DFT results

Compound; Space group; Case; Functional; Remark; Result; observed
hexagonal InBN₂; P6̄m2; -; MACE-MPA-0 (machine-learned potential); doubtful: it includes the strain energy of another functional's geometry; E_form 1.04 eV per atom; -
SnS₂; -; nanosheet, +1% biaxial strain in its plane; GGA-PBEsol; -; "mean distance to the closest neighbouring atom 2.577 Å; z_max − z_min of the atomic positions 2.923 Å; d_min(Sn–first shell) 2.577 Å; d_max from Sn to its first coordination shell 2.577 Å"; -
monoclinic ordered GeS₀.₇₅Se₁.₂₅; C2; -2% biaxial strain in the (001) plane; SevenNet-l3i5 (machine-learned potential); -; "strain energy Es 2.945 meV per atom; average in-plane normal stress (+ tensile, − compressive) -0.868 GPa"; -
CuAu-ordered Ga₀.₅Al₀.₅N; P4̄m2; -; r²SCAN+rVV10; -; Debye characteristic temperature from elastic data 751.5 K; -
trigonal ScCuS₂; P3m1; -; r²SCANh; -; calculated Eg 1.78 eV; band gap 1.8 eV (optical absorption)
trigonal ordered TaW₀.₅Mo₀.₅Se₄; P3m1; -; DFT-LDA; doubtful: it includes the strain energy of another functional's geometry; E_form -0.73 eV per atom; -
tetragonal MnCuZnAl; P4mm; -; PET-OMat-S (machine-learned potential); -; volume 13.2 Å³/atom; -
AlSb; -; nanosheet; GGA-PBEsol; without LO-TO splitting; highest-frequency Γ mode without LO–TO splitting 314 cm-1; -
rhombohedral In₆AlAs₄Sb₃; R3m; +2% biaxial strain in the (0001) plane, other dimensions held; GGA-PBEsol; -; "strain energy Es 9.013 meV per atom; average in-plane normal stress (+ tensile, − compressive) 2.236 GPa"; -
monoclinic Li₃Ti₂VO₆; C2/m; -; r²SCAN; -; calculated gap between occupied and unoccupied bands at the sampled k-points (may overestimate the band gap, reported as 0 below 0.1 eV) 0.00 eV; -
Bi₂Se₃; -; nanosheet; PBE+D3(BJ); -; in-plane ⟨Y2D⟩ 65.41 N/m; -
rhombohedral ordered AlAs₀.₅Sb₀.₅; R3m; +0.8% biaxial strain in the (10-10) plane; GGA-PBEsol; without LO-TO splitting; highest-frequency Γ mode without LO–TO splitting 350 cm-1; -